{"compound": "PbGeBr6", "space_group": "P312", "method": "SevenNet-l3i5+D3(BJ) (machine-learned potential)", "volume [Å^3/atom]": 33.7}
{"compound": "Ca3Ag3AsP2", "space_group": "P3", "method": "r²SCAN", "volume [Å^3/atom]": 20.4}
{"compound": "HfTiZr2O8", "space_group": "P-1", "system": "(001) plane strained biaxially by +3%", "method": "r²SCAN", "volume [Å^3/atom]": 12.6}
{"compound": "Na6GaAlF12", "space_group": "R-3m", "method": "PET-MAD-S 1.6 (machine-learned potential)", "volume [Å^3/atom]": 12.6}
{"compound": "rubidium fluosilicate (Rb2SiF6)", "space_group": "Fm-3m", "system": "+1% strain applied along the [111] axis", "method": "PET-MAD-S 1.6 (machine-learned potential)", "volume [Å^3/atom]": 16.6}
{"compound": "CdZn4Te5", "space_group": "R3m", "method": "GGA-PBEsol", "volume [Å^3/atom]": 29.1}
{"compound": "ScAlN2", "space_group": "P4/mmm", "method": "GGA-PBEsol", "volume [Å^3/atom]": 9.9}
{"compound": "CoPd3GeSi3", "space_group": "Pm", "system": "at 8 GPa", "method": "PET-MAD-S 1.6 (machine-learned potential)", "volume [Å^3/atom]": 13.6}
{"compound": "In3GaTe4", "space_group": "P3m1", "method": "PBE+D3(BJ)", "volume [Å^3/atom]": 34.0}
{"compound": "Co3Ni2Si10", "space_group": "R-3m", "system": "(11-20) plane strained biaxially by -4.5%", "method": "GFN1-xTB (tight binding)", "volume [Å^3/atom]": 13.5}
{"compound": "manganese chromite (MnCr2O4)", "space_group": "F-43m", "system": "(001) plane strained biaxially by -2%", "method": "GGA-PBEsol", "volume [Å^3/atom]": 10.3, "measured": "unstrained MnCr2O4 (Fd-3m): volume = 10.72 Å³/atom (diffraction)"}
{"compound": "W3MoS8", "space_group": "P-6m2", "method": "GFN1-xTB (tight binding)", "volume [Å^3/atom]": 17.1}
{"compound": "cooperite (platinum monosulfide)", "method": "GGA-PBEsol", "volume [Å^3/atom]": 18.3, "measured": "volume = 18.36 Å³/atom (diffraction)"}
{"compound": "HfZrN2", "space_group": "P-6m2", "system": "+1% uniaxial strain along [1-100]", "method": "optB86b-vdW", "volume [Å^3/atom]": 11.8}
{"compound": "face-centered cubic palladium", "method": "r²SCAN", "volume [Å^3/atom]": 14.9, "measured": "volume = 14.75 Å³/atom (diffraction)"}
{"compound": "SrTi2SnO6", "space_group": "Fm-3m", "method": "GGA-PBEsol", "volume [Å^3/atom]": 11.8}